PET-MAD-S 1.6 (machine-learned potential) predicts that Li2TlPO4 (I-42m, No. 121) (-0.5% uniaxial strain along [100]) (remark: without LO-TO splitting) has a highest optical phonon frequency at Γ of 965 1/cm. DFT-r2SCAN gives CaGeTe2 (R-3m, No. 166) (at 4 GPa) (remark: without LO-TO splitting) a highest optical phonon frequency at Γ of 216 1/cm. DFT-PBEsol gives Li5NCl2 (Immm, No. 71) (remark: without LO-TO splitting) a highest optical phonon frequency at Γ of 759 1/cm. DFT-HSE06 gives LaPdAg2 (R3m) (on the lattice of LaPdCu2) (remark: without LO-TO splitting) a highest optical phonon frequency at Γ of 231 1/cm. SevenNet-0 (machine-learned potential) predicts that In3AsO4 (P63, No. 173) (remark: without LO-TO splitting) has a highest optical phonon frequency at Γ of 697 1/cm. PET-OMat-S (machine-learned potential) gives Sr2CrSbO6 (C2/m, No. 12) (remark: without LO-TO splitting) a highest optical phonon frequency at Γ of 737 1/cm. optB86b-vdW predicts that zinc blende CdSe (remark: without LO-TO splitting) has a highest optical phonon frequency at Γ of 163 1/cm. When it is measured, the zone-centre TO phonon is 169 cm⁻¹ (zincblende, 300 K). DFT-PBEsol predicts that ZnAlB4 (Immm, No. 71) (remark: without LO-TO splitting) has a highest optical phonon frequency at Γ of 927 1/cm. DFT-PBEsol predicts that wurtzite-derived BeSiN2 (at 5 GPa) (remark: without LO-TO splitting) has a highest optical phonon frequency at Γ of 946 1/cm. rVV10 predicts that VSnTaS6 (P3m1) (remark: without LO-TO splitting) has a highest optical phonon frequency at Γ of 367 1/cm. r2SCAN+D3(BJ) gives BiSBr (P63mc, No. 186) (remark: without LO-TO splitting) a highest optical phonon frequency at Γ of 264 1/cm. In the lab, BiSBr (Pnma) shows a highest zone-centre phonon of 287 cm⁻¹ (at room temperature, by Raman spectroscopy, on crystals). DFT-PBEsol predicts that MgCdZn3S5 (R3m) (+1% biaxial strain in the (0001) plane) (remark: without LO-TO splitting) has a highest optical phonon frequency at Γ of 386 1/cm. PET-OMat-S (machine-learned potential) gives TiVRu2Si4 (P4/mmm, No. 123) (on the lattice of TiVNi2Si4) (remark: without LO-TO splitting) a highest optical phonon frequency at Γ of 441 1/cm. PET-MAD-S 1.6 (machine-learned potential) gives Sn2Ge4SeTe5 (P3m1) (remark: without LO-TO splitting) a highest optical phonon frequency at Γ of 182 1/cm. MACE-MPA-0 (machine-learned potential) predicts that Sn3Si3N8 (R-3m, No. 166) (remark: without LO-TO splitting) has a highest optical phonon frequency at Γ of 751 1/cm. DFT-r2SCAN gives BaSr2MgTe4 (P2/m, No. 10) (remark: without LO-TO splitting) a highest optical phonon frequency at Γ of 170 1/cm. DFT-HSE06 predicts that LiSrP (P-6m2, No. 187) (+2.4% biaxial strain in the (11-20) plane, other dimensions held) (remark: without LO-TO splitting) has a highest optical phonon frequency at Γ of 413 1/cm. HISS gives Al4Se3STe2 (C2, No. 5) (remark: without LO-TO splitting) a highest optical phonon frequency at Γ of 438 1/cm. DFT-PBEsol predicts that CaIn2P2 (R-3m, No. 166) (remark: without LO-TO splitting) has a highest optical phonon frequency at Γ of 278 1/cm. PET-OMat-S (machine-learned potential) predicts that CoNi2Ag (R-3m, No. 166) (remark: without LO-TO splitting) has a highest optical phonon frequency at Γ of 278 1/cm. PET-MAD-S 1.6 (machine-learned potential) predicts that In2PBi (R3m) (on the lattice of In2PSb) (remark: without LO-TO splitting) has a highest optical phonon frequency at Γ of 332 1/cm. SevenNet-0+D3(BJ) (machine-learned potential) gives CaC4S4 (I41/amd, No. 141) (remark: without LO-TO splitting) a highest optical phonon frequency at Γ of 2055 1/cm. DFT-r2SCAN predicts that RbLi2YCl6 (R-3, No. 148) (+3.6% shear strain between [0001] and [1-100]) (remark: without LO-TO splitting) has a highest optical phonon frequency at Γ of 320 1/cm. DFT-HSE06 predicts that BaMgAl3 (I-4m2, No. 119) (remark: without LO-TO splitting) has a highest optical phonon frequency at Γ of 316 1/cm.